Computed values

Compound, Space group, System, Theory, Remark, Calculated band gap [eV], experiment
Cs2K2OIBr, "I4mm, No. 107", -, GW (G0W0 from PBEsol), -, 2.89, -
SrMg2ZnGa, "I4mm, No. 107", -, MS2, -, 0.00, -
Pb6HgSTe6, R3m, -, HISS+SOC, doubtful: this method may have relaxed the cell to another structure than the given one, 0.63, -
CaGa2P2O7, R32, -, evGW0@r2SCAN, -, 6.49, -
Be2C3, "Pnnm, No. 58", +3.6% uniaxial deformation along [010], HSE, -, 1.63, -
Ta5Pt3, "Cmmm, No. 65", -, WC, -, 0.00, -
CsSnI3, "I4/mcm, No. 140", -, SCAN+rVV10, -, 0.45, -
BAl2N3, "Cmc21, No. 36", -, evGW0@r2SCAN, -, 6.51, -
alpha-PbO, -, under biaxial strain of +1.5% in the (110) plane, HSE, -, 2.06, "unstrained PbO (tetragonal alpha-PbO, P4/nmm): band gap = 1.9 eV (optical measurement)"
Ba2NF, R-3m, -, mBJ, -, 2.20, -
AlGaSSe2, Cm, -, r2SCAN+rVV10, -, 1.97, -
Pb2TeSe6, C2/m, -, LDA, -, 0.00, -
cubic perovskite BaNbO3, -, under 10 GPa, HSE, -, 0.00, -
RbKLi2S2, "P4mm, No. 99", -, HSE, -, 3.95, -
ZnHfO3, R3c, -, PBEsol+SOC, -, 3.48, -
Ge4C, "R3m, No. 160", "+3% biaxial strain in (0001), no Poisson relaxation", HSE, -, 0.00, -
Hf2PbGeO8, "Cmm2, No. 35", fixed Hf2SnGeO8 cell, TASK, -, 2.69, -
SnS2, "Pbca, No. 61", -, HSE, -, 0.94, SnS2 (P-3m1): band gap = 2.17 eV
LiMnCl6, "C2/m, No. 12", fixed LiTcCl6 cell, HSE, -, 0.93, -
NaAlAsH, "P63mc, No. 186", +1% uniaxial deformation along [11-20], WC, -, 1.83, -
In2AlGaAs2Sb2, "Pm, No. 6", -, B3LYP, -, 0.52, -
Na2PbSnCl6, "R3, No. 146", -, GGA-PBEsol, -, 3.02, -
LaYV2O8, I-4m2, -, HSE, -, 4.50, -
RaF2, Fm-3m, -, r2SCAN0, -, 9.03, -